Calculated properties

Rb2CdFCl3 (Immm, No. 71)
functional: r2SCAN
average volume per atom: 27.6 Å³/atom

Ta3In (P4/mmm, No. 123), -2.4% (100) biaxial strain
functional: r2SCAN
average volume per atom: 18.3 Å³/atom

Zr4NiCu (Cmmm)
functional: EAM (force field)
average volume per atom: 18.2 Å³/atom

alpha-cristobalite silica (P41212, No. 92)
functional: HSE06
average volume per atom: 15.2 Å³/atom
measured: volume 14.35 Å³/atom (diffraction)

BSi2P (I-42d, No. 122)
functional: PBEsol+D3
average volume per atom: 15.2 Å³/atom

Al4Sb3As (P-43m, No. 215)
functional: PBEsol
average volume per atom: 27.5 Å³/atom

Ba2Sr2InGa3Al4 (I4mm, No. 107)
functional: r²SCAN+D4
average volume per atom: 27.1 Å³/atom

In4SiGeS2Te4 (Amm2, No. 38), under 0.5 GPa pressure
functional: PBEsol
average volume per atom: 25.3 Å³/atom

SrPtSi3 (Fmm2, No. 42)
functional: HSE06
average volume per atom: 18.4 Å³/atom

MgGe2O5 (Cmcm)
functional: r2SCAN
average volume per atom: 10.6 Å³/atom

ReRh2 (Immm)
functional: r²SCAN+rVV10
average volume per atom: 13.8 Å³/atom

Ba2Se3 (I41md)
functional: HSE06
average volume per atom: 32.5 Å³/atom

In4AlP3Sb2 (Imm2)
functional: PBEsol
average volume per atom: 27.7 Å³/atom

orthorhombic lanthanum lutetium oxide
functional: HSEsol
average volume per atom: 14.3 Å³/atom

PtO2 (Pa-3)
functional: vdW-DF3-opt2
average volume per atom: 10.0 Å³/atom

ZrTi3Au4 (P4mm)
functional: PBEsol
average volume per atom: 17.2 Å³/atom